When Ca3SbCl3 [Pm-3m] is calculated with GGA-PBEsol, the harmonic mean of the directional hole effective masses is 0.338 m_e, the Hill-averaged shear modulus G_H is 22.50 GPa, the E_Hill is 55.67 GPa, the elastic modulus C11 is 84.69 GPa and the elastic modulus C12 is 10.59 GPa. We ran SCAN on Au3CsTe2 [P-3m1] and found that its CBM effective mass is 0.29 m_e. We ran GGA-PBE on Al3Hf [Fmmm] and found that its V/N is 17.4 Å³/atom. When gahnite (Al2ZnO4) (+2.4% uniaxial strain along [001]) is calculated with PBEsol+D3, the calculated direct gap E_g,dir is 3.934 eV. When Sr2NCl [R-3m] is calculated with GGA-PBEsol, the bulk modulus B is 53 GPa. When α-GeTe (+1% biaxial strain in the (0001) plane) is calculated with GGA-PBEsol, the elastic modulus C33 is 55.67 GPa, the elastic modulus C44 is 33.78 GPa, the strain energy E_s is 1.605 meV atom⁻¹, the average in-plane stress (tensile positive) is 0.972 GPa, the VRH Poisson's ratio is 0.211 and the longitudinal sound velocity v_l (polycrystalline) is 3.625 km s⁻¹. Measurements on unstrained GeTe (R3m) find a longitudinal speed of sound of 3.3 km/s (polycrystal, resonant ultrasound spectroscopy). Measurements on unstrained GeTe (rhombohedral, R3m) find a Poisson's ratio of 0.25 (ceramic, 300 K, derived from ultrasonic sound velocities). When zinc-blende ZnSe [F-43m] (-2% biaxial strain in the (111) plane) is calculated with PET-OMat-S+D3(BJ) (machine-learned potential), the strain energy E_s is 7.382 meV atom⁻¹ and the average in-plane stress (tensile positive) is -2.676 GPa. When A15 V3Si is calculated with LDA, the formation enthalpy is -0.52 eV/atom. When V3Si (Pm-3n) is measured, the formation enthalpy is -186 kJ/mol. We ran GGA-PBEsol on hexagonal ReB2 [P63/mmc] (at 4 GPa) and found that its room-temperature resistivity is 5.5 μΩ cm. We ran r²SCAN on Ca3SiN [Pm-3m] and found that its room-temperature resistivity is 61.2 μΩ cm. We ran GGA-PBEsol on Y2ScInN4 [R-3m] and found that its a-axis lattice constant is 3.354 Å, its cell parameter along the c axis is 32.17 Å, its volumetric mass density is 6.255 g/cc and its average nearest-neighbor distance ⟨d_NN⟩ is 2.339 Å. We ran revPBE on MgO [Fm-3m] and found that its bulk modulus B is 140 GPa. Experimentally, MgO (Fm-3m) has a bulk modulus of 160 GPa (periclase, single crystal, 298 K, adiabatic). When GaInN2 [P-4m2] (+1% biaxial strain in the (110) plane) is calculated with SevenNet-l3i5+D3(BJ) (machine-learned potential), the V/N is 13.6 Å³/atom. We ran LDA (VWN) on Cu2AlTi [P4mm] (on the lattice of TiCoCu2) and found that its electronic density of states near the Fermi level (within about 0.2 eV) is 0.537 states/eV per atom and its avg. Fermi velocity v_F is 3.604 10⁵ m/s. When hexagonal La2O3 (-1.2% uniaxial strain along [0001]) is calculated with LDA, the CBM effective mass is 1.26 m_e. We ran GGA-PBEsol on AlBP2 [P3m1] (-3% uniaxial strain along [1-100]) and found that its bulk modulus B is 113 GPa. We ran GGA-PBEsol on CSi3 [R3m] (remark: without LO-TO splitting) and found that its top zone-centre optical mode is 706 cm⁻¹. We ran GGA-PBE on CuIr [P4/mmm] (remark: without LO-TO splitting) and found that its top zone-centre optical mode is 250 cm⁻¹. We ran HSE06 on Cd3Se2Te [P-3m1] and found that its calculated band gap E_g is 0.00 eV. We ran GGA-PBEsol on GaInScN3 [P3m1] (+1.5% biaxial strain in the (0001) plane) and found that its calculated direct gap E_g,dir is 1.697 eV. When TiSi3C4 [P-4m2] is calculated with PET-OMat-S (machine-learned potential), the Hill-averaged shear modulus G_H is 84.78 GPa, the E_Hill is 221.2 GPa, the elastic modulus C11 is 407.1 GPa, the elastic modulus C12 is 32.63 GPa, the elastic modulus C13 is 122.3 GPa and the elastic modulus C33 is 330.8 GPa. We ran PW91 on B3 ZnO (+2.25% biaxial strain in the (001) plane, other dimensions held) and found that its calculated direct gap E_g,dir is 0.629 eV. In experiments on unstrained ZnO (zinc blende, F-43m), the band gap is 3.27 eV. We ran r²SCAN on tetragonal YC2 and found that its in-plane ρλ product is 12.44 10⁻¹⁶ Ω m² and its ρ × λ parallel to the c axis is 8.034 10⁻¹⁶ Ω m². When zinc-blende AlP [F-43m] (+0.8% uniaxial strain along [001]) is calculated with GGA-PBEsol, the bulk modulus B is 86 GPa. In experiments on unstrained AlP (F-43m), the bulk modulus is 95 GPa. We ran GGA-PBEsol on SiC [P3m1] (-1.5% biaxial strain in the (0001) plane) and found that its elastic modulus C33 is 526.0 GPa, its elastic modulus C44 is 128.0 GPa, its strain energy E_s is 8.927 meV atom⁻¹, its average in-plane stress (tensile positive) is -8.856 GPa, its VRH Poisson's ratio is 0.200 and its longitudinal sound velocity v_l (polycrystalline) is 11.96 km s⁻¹. Experimentally, unstrained SiC (phase not stated) has a Poisson's ratio of 0.16 (ceramic, hot-pressed) and a longitudinal speed of sound of 11800 m/s (ceramic, 1.8% porosity). We ran GGA-PBEsol on antifluorite Na2Se (+0.5% biaxial strain in the (111) plane) and found that its V/N is 26.0 Å³/atom. When unstrained Na2Se (Fm-3m) is measured, the volume is 26.31 Å³/atom (diffraction). When CsCl-type AlRu is calculated with GGA-PBEsol, the a-axis lattice constant is 2.976 Å, the volumetric mass density is 8.070 g/cc and the average nearest-neighbor distance ⟨d_NN⟩ is 2.577 Å. Experiment gives AlRu (Pm-3m) a = 2.992 Å (quoted from Fleischer et al.) and a density of 7.95 g/cm³ (B2). We ran r2SCAN+rVV10 on Pt2Mo5Nb [P-4m2] and found that its electronic density of states near the Fermi level (within about 0.2 eV) is 1.051 states/eV per atom. We ran GGA-PBEsol on B1 CaS (-2% uniaxial strain along [001]) and found that its V/N is 22.0 Å³/atom. When unstrained CaS (Fm-3m) is measured, the volume is 23.03 Å³/atom (diffraction). We ran GFN1-xTB (tight binding) on w-InN (at 1.5 GPa) and found that its V/N is 17.1 Å³/atom. Experimentally, InN (P63mc) at ambient pressure has a volume of 15.39 Å³/atom (diffraction). When Zr2P2S [P-3m1] is calculated with GGA-PBEsol (remark: doubtful: it relaxed to a cell whose proportions differ from the given one's by over 8%), the V/N is 17.6 Å³/atom. When K [Im-3m] is calculated with GGA-PBEsol, the volumetric mass density is 0.914 g/cc, the average nearest-neighbor distance ⟨d_NN⟩ is 4.518 Å, the a-axis lattice constant is 5.217 Å and the average distance from the K site to its 8 nearest neighbors is 4.518 Å. As measured, it has a density of 0.86 g/cm³ (cubic, 293 K) and a = 5.344 Å (bcc, 298 K).